Simulation summary

MnP-type palladium monogermanide (space group #62) | DFT-PBEsol | lattice constant a 5.716 Å | b-axis length 3.570 Å | cell parameter along the c axis 6.203 Å | theoretical density 9.396 g/cm3 | average nearest-neighbour interatomic distance 2.483 Å | average distance d<sub>avg</sub> from Ge to the 8 nearest atoms 2.657 Å; vs experiment: a = 5.8, b = 3.5 Å (powder, X-ray diffraction, on the paper's own axes)
ordered In<sub>0.5</sub>Al<sub>0.5</sub>ScO<sub>3</sub> (space group #146) | MACE-MPA-0 (machine-learned potential) | arithmetic mean of the Voigt and Reuss shear moduli 82.39 GPa | Hill-averaged Young's modulus 213.5 GPa | C11 304.7 GPa | C12 142.7 GPa | C13 103.4 GPa | C33 269.9 GPa
FeSeS (space group #10), 1:1 superlattice | DFT-PBEsol | average distance d<sub>avg</sub> from S to the 4 nearest atoms 2.314 Å | average distance d<sub>avg</sub> from Se to the 4 nearest atoms 2.333 Å
Y<sub>2</sub>Te<sub>2</sub>Se, two-dimensional structure, 2L, θ = 180°, Te atop Y | PBE+D3(BJ) | lattice constant a 4.195 Å | average nearest-neighbour interatomic distance 2.959 Å | height difference Δz between the highest and lowest atoms 17.04 Å | center-to-center interlayer distance 10.10 Å
BaSrTiRuO6 (space group P4mm), 1 + 1 superlattice | DFT-PBEsol (remark: doubtful) | density of electronic states g(E) within roughly 0.4 eV on either side of the Fermi level 0.367 states/eV per atom | maximum site-projected spin moment 0.003 μ_B
EuSrAg₂As₂ (space group P3̄m1) | PET-OMat-S (machine-learned potential) | B<sub>0</sub> 50 GPa
InGaSSe, sheet, two layers, turned 180°, S over Ga | HSE06@PBE | calculated direct band gap 2.014 eV
BiSbSeTe2, sheet, two layers, parallel, Te over Te | PBE+D3(BJ) | calculated electronic band gap 0.6 eV
tin disulfide, two-dimensional structure, bilayer, 180° twist, S on top of S | r²SCAN+D3(BJ) | electron affinity (EA) 5.3 eV
platinum disulfide, two-dimensional structure, parallel bilayer, S-on-Pt stacking | MS2 | E<sub>vac</sub> − E<sub>VBM</sub> 6.1 eV
ordered MoS<sub>1.5</sub>Se<sub>0.5</sub> (space group #156) | DFT-PBE | calculated electronic band gap 0.7 eV; vs experiment: MoS1.5Se0.5 (alloy, P63/mmc): optical gap 1.79 eV (1 layer, photoluminescence)
yttrium niobate (space group #13) | DFT-PBEsol | E<sub>f</sub> -3.3 eV atom⁻¹
Zn<sub>6</sub>SSe<sub>5</sub> (space group #8) | DFT-PBE | average volume per atom 23 Å³ per atom
ordered WHf<sub>0.5</sub>Ti<sub>0.5</sub>O<sub>4</sub> (space group #51), 2:2 superlattice | DFT-PBE | average distance d<sub>avg</sub> from Hf to the 6 nearest atoms 2.077 Å
Ni<sub>7</sub>Si<sub>4</sub> (space group #187) | MACE-MPA-0 (machine-learned potential) | C44 50.86 GPa | maximum phonon frequency at Γ (simulation cell) 398.8 1/cm
ordered W<sub>0.5</sub>Mo<sub>0.5</sub>SeS (space group #187), 2:2 superlattice | PBE+D3(BJ) | effective mass of electrons 0.50 m0